Q: What does PBEsol give for Sn2GeSi3N8 in Pm (biaxial ε_∥ = +3.6%, (001) plane)?
A: The a-axis lattice constant is 8.274 Å, the lattice constant b is 3.204 Å, the cell length c is 7.910 Å, the calculated density is 4.615 g/cm³, the mean nearest-neighbour distance is 1.804 Å and the shortest Sn–neighbor distance in the first coordination shell is 1.971 Å.

Q: What does SevenNet-0 (machine-learned potential) give for Mg3MnZn2O6 in P3m1 (P3m1 order with 12% unlike pairs)?
A: The relative energy vs. the P3m1 ordering with 25% heteroatomic pairs is 0.337 meV/atom.

Q: What does LDA give for VS (vanadium monosulfide) in Cmcm?
A: The average DOS within approximately ±0.4 eV of the Fermi level is 0.731 states/eV per atom.

Task: estimate the PBEsol result for AuIn4 in C2/m (+2% biaxial strain in the (100) plane).
Answer: volume 24.1 A^3/atom

Task: estimate the B3LYP result for rock-salt yttrium nitride in Fm-3m (uniaxial strain ∥ [110]: -0.8%).
Answer: calculated direct band gap 2.037 eV
When unstrained YN (Fm-3m) is measured, the smallest direct gap is 1.45 eV (powder, optical absorption edge).

Task: estimate the PBE result for TiW2NbS8 in P3m1 (biaxial ε_∥ = +1%, (0001) plane).
Answer: average DOS within approximately ±0.4 eV of the Fermi level 0.298 states/eV per atom

Q: What does PBEsol+U give for Pb2HfTiO6 in Amm2 (remark: doubtful)?
A: The electron effective mass m* is 0.33 m_e.

Task: estimate the PBE result for Sb2AsPO10 in C2 (uniaxial strain ∥ [001]: +1.5%).
Answer: a-axis lattice constant 6.902 Å, lattice constant b 8.436 Å, cell length c 7.296 Å, calculated density 4.425 g/cm³, mean nearest-neighbour distance 1.728 Å and shortest As–neighbor distance in the first coordination shell 1.708 Å

Q: What does HSE06 give for TiSiO4 (titanium orthosilicate) in F-43m?
A: The calculated band gap E_g is 5.91 eV.

Task: estimate the r²SCAN result for Mn2PtNi5 in P4/mmm.
Answer: a-axis lattice constant 3.636 Å, cell length c 7.201 Å, calculated density 10.44 g/cm³ and mean nearest-neighbour distance 2.523 Å

Q: What does HSE06@PBE give for MgCd3S4 in Amm2?
A: The calculated direct band gap is 2.367 eV.

Q: What does r²SCAN give for Hf2ZrMoN4 in P4mm (under 4 GPa pressure)?
A: The a-axis lattice constant is 3.163 Å, the cell length c is 8.977 Å, the calculated density is 11.09 g/cm³, the mean nearest-neighbour distance is 2.165 Å, the shortest N–neighbor distance in the first coordination shell is 2.074 Å and the maximum first-shell bond length around nitrogen is 2.424 Å.

Q: What does PW91 give for SnGe in P63/mmc?
A: The average DOS within approximately ±0.2 eV of the Fermi level is 0.518 states/eV per atom, the avg. Fermi velocity v_F is 9.776 10⁵ m/s and the E − E_WZ is 162.4 meV/atom.

Task: estimate the HSE06@PBE result for GaAlN2 in P3m1 (biaxial ε_∥ = -0.8%, (0001) plane).
Answer: calculated band gap E_g 3.97 eV

Q: What does PET-OMAD-S (machine-learned potential) give for thiospinel ZnCo2S4 (biaxial ε_∥ = +1.2%, (110) plane)?
A: The strain energy is 2.686 meV/atom and the average in-plane stress (tensile positive) is 2.324 GPa.

Task: estimate the PBEsol result for MgCaO2 in R-3m (biaxial ε_∥ = -2%, (11-20) plane).
Answer: cell length c 15.31 Å, calculated density 3.597 g/cm³, mean nearest-neighbour distance 2.167 Å, shortest O–neighbor distance in the first coordination shell 2.124 Å, maximum first-shell bond length around oxygen 2.312 Å and ε_zz (z normal to the (11-20) plane) 1.323 %